Simulation summary

Task: estimate the SevenNet-0 (machine-learned potential) result for monoclinic InAl₃P₂Sb₂ (Cm, #8) (+2% biaxial strain in the (001) plane).
Answer: atomic volume 26.8 Å³ per atom

Task: estimate the HSE06 result for rhombohedral NaSbSe₂ (R3̄m, #166) (+1.5% biaxial strain in the (11-20) plane).
Answer: atomic volume 26.4 Å³ per atom

Task: estimate the r2SCAN+D3(BJ) result for orthorhombic AsF₃ (Pna2₁, #33) (at 4.5 GPa).
Answer: atomic volume 12.9 Å³ per atom

In experiments on InOF (Fddd), the volume is 12.48 Å³/atom (diffraction).
Task: estimate the PBEsol result for monoclinic InOF (P2₁/c, #14).
Answer: atomic volume 12.7 Å³ per atom

Task: estimate the r2SCAN result for monoclinic RbPbSbBr₄Cl₂ (C2, #5).
Answer: atomic volume 39.1 Å³ per atom

Experimentally, PbPo (Fm-3m) has a volume of 35.77 Å³/atom (diffraction).
Q: What does r2SCANh give for cubic PbPo (F4̄3m, #216)?
A: The atomic volume is 50.8 Å³ per atom.

Task: estimate the r2SCAN+SOC result for rhombohedral Na₃LuBr₆ (sodium lutetium bromide) (R3, #146).
Answer: atomic volume 30.2 Å³ per atom

Task: estimate the SOGGA result for MnNi2Al3 (P4/mmm).
Answer: atomic volume 12.0 Å³ per atom

Task: estimate the MACE-MPA-0 (machine-learned potential) result for orthorhombic Sc₂C (scandium carbide) (Pnnm, #58) (remark: doubtful).
Answer: atomic volume 16.8 Å³ per atom

Task: estimate the HSE06+D3 result for triclinic HfSe₂Cl₂ (P1̄, #2).
Answer: atomic volume 25.6 Å³ per atom

Task: estimate the MACE-MPA-0 (machine-learned potential) result for rhombohedral Ba-Mg-Rh compound Ba₂MgRh (R3m, #160).
Answer: atomic volume 39.8 Å³ per atom

Q: What does r2SCAN give for hexagonal VFeP (vanadium iron phosphide) (P6₃/mmc, #194)?
A: The atomic volume is 11.1 Å³ per atom.

Q: What does HSE06 give for rhombohedral BSiSbN₄ (R3, #146)?
A: The atomic volume is 14.5 Å³ per atom.

In the lab, unstrained RbCeS2 (R-3m) shows a volume of 29.77 Å³/atom (293 K, diffraction).
Task: estimate the MACE-MPA-0 (machine-learned potential) result for rhombohedral RbCeS₂ (rubidium cerium sulfide) (R3̄m, #166) (+1.2% uniaxial strain along [1-100]).
Answer: atomic volume 30.2 Å³ per atom

Q: What does PBEsol give for rhombohedral Sr-Pt-Pd compound Sr₂PtPd₃ (R3̄m, #166)?
A: The atomic volume is 19.5 Å³ per atom.

Task: estimate the PBEsol result for hexagonal Ti-Cu-In-Ga compound Ti₂Cu₂InGa (P6̄m2, #187).
Answer: atomic volume 15.1 Å³ per atom